Calculated properties

With MS1, we obtain for Sr2AgCuAs2 (space group P-6m2) an atomic volume of 24.0 Å3/atom.

Calculations on orthorhombic Mo4Pt3Cu (space group Cmm2) with rev-vdW-DF2 yield a density of electronic states g(E) within roughly 0.2 eV on either side of the Fermi level of 0.656 states/eV per atom.

Calculations on tetragonal ordered Cd0.25Zn0.75O (space group P-4m2) (+0.5% [001] uniaxial strain) with r²SCAN (remark: without LO-TO splitting) yield a highest Γ-point phonon frequency of 541 1/cm.

Calculations on hexagonal Zr4AsC2S (space group P-6m2) with GGA-PBEsol yield an atomic volume of 15.5 Å3/atom.

With GGA-PBEsol, we obtain for hexagonal MgRh5 (space group P-62m) (using the MgCu5 cell parameters) a density of electronic states g(E) within roughly 0.2 eV on either side of the Fermi level of 0.892 states/eV per atom, an orientationally averaged unscreened plasma frequency of 3.498 eV, an intraband plasma energy for polarisation parallel to the basal plane of 3.240 eV, an unscreened plasma frequency along c of 3.966 eV, a direction-averaged ρλ of 14.08 10⁻¹⁶ Ω m² and a bulk resistivity × MFP, basal plane of 15.98 10⁻¹⁶ Ω m².

With GGA-PBEsol, we obtain for orthorhombic ordered MnSn0.5Si0.5 (space group Cmmm) a calculated VBM–CBM gap of 0.00 eV.

With r2SCAN+D3(BJ), we obtain for monoclinic Na2YAsO4 (space group P2/m) a heat of formation of -2.15 eV atom⁻¹.

With r2SCAN+rVV10, we obtain for trigonal Ni2AgCuIn2 (space group P3m1) (-3% (11-20) biaxial strain) a density of electronic states g(E) within roughly 0.2 eV on either side of the Fermi level of 0.441 states/eV per atom and a mean in-plane stress σ∥ (positive = tensile) of -7.407 GPa.

With r²SCAN, we obtain for Hg4Cd3Se2Te5 (space group R3m) (remark: without LO-TO splitting) a highest Γ-point phonon frequency of 178 1/cm.

With HSE, we obtain for hexagonal CuSn (space group P6/mmm) (remark: without LO-TO splitting) a highest Γ-point phonon frequency of 191 1/cm.

With r2SCAN+D3(BJ), we obtain for triclinic ordered AuPSe1.5S0.5 (space group P1) a mean nearest-neighbour (NN) separation for selenium of 2.162 angstrom.

With HSE, we obtain for trigonal CaSn2S3 (space group P-3m1) (using the CaSn2Se3 cell parameters) a lowest zone-center optical phonon frequency (negative if imaginary) of -78.22 1/cm.

With r²SCAN, we obtain for Ag2VPO6 (space group C2/m) a calculated VBM–CBM gap of 1.99 eV.

Calculations on monoclinic ordered In0.5Ga0.25Al0.25Sb0.5As0.25P0.25 (space group Cm) with r²SCAN yield a crystal density of 5.020 g/cm3, a mean nearest-neighbour (NN) spacing of 2.515 angstrom, a unit cell dimension a of 14.18 angstrom, a unit-cell parameter b of 4.305 angstrom, a cell length c of 7.430 angstrom and a conventional unit-cell parameter β of 99.57 degrees.

With GGA-PBEsol, we obtain for cubic Mg2ScCu (space group F-43m) (using the Mg2ScPd cell parameters) an electrical resistivity at 300 K of 22.6 μΩ cm.

Calculations on tetragonal SrMgCuSi2 (space group I-4m2) with PET-OMat-S (machine-learned potential) yield an elastic tensor component C44 of 53.00 GPa, a Poisson's ratio (Voigt–Reuss–Hill average) of 0.210, an aggregate compressional wave velocity VP of 5.676 km s⁻¹, a shear sound speed (polycrystalline) of 3.439 km s⁻¹ and a Debye temperature ΘD from the average sound velocity of 418.2 K.

Calculations on In2GaAl3Sb6 (space group P31m) with GGA-PBEsol yield a lowest zone-center optical phonon frequency (negative if imaginary) of 36.79 1/cm.

Calculations on orthorhombic CoCuTi2 (space group Imm2) (using the CoCuAl2 cell parameters) with GGA-PBEsol yield a calculated VBM–CBM gap of 0.00 eV.

Calculations on LaRu2GeP (space group I4mm) with r²SCAN yield a crystal density of 8.235 g/cm3, a mean nearest-neighbour (NN) spacing of 2.531 angstrom, a unit cell dimension a of 4.178 angstrom, a cell length c of 10.27 angstrom and a mean distance d_avg of the 22 nearest atoms from the La site of 3.493 angstrom.

With HSE, we obtain for beta-tungsten monoboride (space group Cmcm) (+1% [001] uniaxial strain) a calculated VBM–CBM gap of 0.00 eV. As measured, unstrained WB (Cmcm) has a band gap of 0 eV (a metal, no gap).

With r²SCAN, we obtain for Pd7In (space group I4/mmm) (+3% uniaxial strain along [100]) a density of electronic states g(E) within roughly 0.2 eV on either side of the Fermi level of 1.154 states/eV per atom, a strain-induced change in total energy of 2.447 meV atom⁻¹ and a uniaxial stress (+ tensile, − compressive) of 1.860 GPa.

With GGA-PBEsol, we obtain for cubic Pt4Al7Sn (space group P-43m) a shear sound speed (polycrystalline) of 2.128 km s⁻¹ and a Debye temperature ΘD from the average sound velocity of 274.3 K.

With PET-MAD-S 1.6 (machine-learned potential), we obtain for tetragonal Au2AgCu (space group P4/mmm) (remark: without LO-TO splitting) a highest Γ-point phonon frequency of 186 1/cm.

Calculations on rhombohedral CaPbSe2 (space group R-3m) with PET-MAD-S 1.6 (machine-learned potential) yield a K0 of 49 GPa.